monoclinic Al9Sb7Te3 (Cm), spin polarization neglected / r²SCAN+rVV10 / average volume per atom: 31 A^3/atom
orthorhombic cobalt monogermanide (CoGe) (Pnma), spin polarization neglected / r²SCAN / average volume per atom: 13 A^3/atom
cubic NbReTe (F-43m) / r²SCAN / average volume per atom: 20 A^3/atom
orthorhombic YB3C3 (Pmma) / r²SCAN / average volume per atom: 11 A^3/atom
cubic MnCo (Pm-3m) / r²SCAN / average volume per atom: 11 A^3/atom
triclinic NdCr19O48 (P1) / r²SCAN+U / average volume per atom: 14 A^3/atom
monoclinic ScGa7N8 (Cm) / r²SCANh / average volume per atom: 12 A^3/atom
AgZn4Pd2AuO8 (Pmmm) / HSE06 / average volume per atom: 13 A^3/atom
cubic trifluorosulfonium tetrafluoroborate ((SF3)(BF4)) (P23) / r²SCAN+rVV10 / average volume per atom: 15 A^3/atom; vs expt.: (SF3)(BF4) (Pnma): volume = 13.77 Å³/atom (diffraction)
orthorhombic ScHf4Ir3Pt2Sn2Bi2Te (Imm2) / r²SCAN / average volume per atom: 22 A^3/atom
trigonal CeHfSbO6 (P-31c) / HSE06 / average volume per atom: 14 A^3/atom
Ca2GeN2 (P42/mbc) / r²SCAN / average volume per atom: 16 A^3/atom
rhombohedral In3Sn3ReSi2O9 (R3m) / r²SCANh / average volume per atom: 14 A^3/atom
tetragonal NiGe5As4 (I-4) / HSE06 / average volume per atom: 22 A^3/atom
triclinic Mg3HfTaN5 (P-1) / HSEsol / average volume per atom: 10 A^3/atom
tetragonal TlInGa2P4 (I-4) / HSE06 / average volume per atom: 23 A^3/atom
monoclinic Cs3Cu5O4 (P21/c) / r²SCAN+U / average volume per atom: 23 A^3/atom; vs expt.: volume = 23.04 Å³/atom (diffraction)
orthorhombic (NO2)BiF6 (Cmmm) / r²SCAN+rVV10 / average volume per atom: 14 A^3/atom
orthorhombic SmInS3 (Pnma) / HSE06+D3 / average volume per atom: 21 A^3/atom
Na3CaFe2(PO4)3 (Cmcm) / r²SCAN+U / average volume per atom: 12 A^3/atom
rhombohedral KTmO2 (R-3m) / HSE06 / average volume per atom: 15 A^3/atom
cubic GaAl3Sb4 (P-43m) / r²SCAN+rVV10 / average volume per atom: 29 A^3/atom
rhombohedral HfTaMn3Co5Sb5 (R3m) / r²SCAN / average volume per atom: 17 A^3/atom
NaSr3CBr3 (I4132) / r²SCAN / average volume per atom: 28 A^3/atom
orthorhombic Ba2PdO3 (Immm) / r²SCAN / average volume per atom: 18 A^3/atom; vs expt.: volume = 17.39 Å³/atom (diffraction)
rhombohedral Li5Tl2 (R-3m) / r²SCAN / average volume per atom: 19 A^3/atom; vs expt.: volume = 18.71 Å³/atom (diffraction)
CaTa2N4 (R-3m) / rev-vdW-DF2 / average volume per atom: 14 A^3/atom
cubic BaBi3 (Pm-3m) / r²SCAN+rVV10 / average volume per atom: 33 A^3/atom
hexagonal ScHfInN (P-6m2) / r²SCAN / average volume per atom: 17 A^3/atom
cubic magnesium silver antimonide (MgAgSb) (F-43m) / r²SCAN / average volume per atom: 25 A^3/atom; vs expt.: MgAgSb (I-4c2): volume = 22.27 Å³/atom (diffraction)
cubic Mg2GeS4 (Fd-3m) / r²SCAN+rVV10 / average volume per atom: 19 A^3/atom
rhombohedral LuCu2Zn2P3 (R-3m) / r²SCAN / average volume per atom: 16 A^3/atom